## α-PbO2-type SnO₂
DFT-PBEsol results
remark: doubtful
volume: 11.9 Å3/atom
measured: SnO2 (P42/mnm): volume = 11.92 Å³/atom (diffraction)

## W₂Ta₂SSe₇ [P3m1]
DFT (LDA) results
calculated bandgap: 0.00 eV

## Fe₂CoNiB₄ [Pm]
PET-OMat-S (machine-learned potential) results
lowest optical phonon frequency at Γ (imaginary shown as negative): 190.9 cm^-1

## NaSrIn₃P₄ [P4̄3m], (001) in-plane biaxial strain of +2%
DFT-PBE results
volume: 29.0 Å3/atom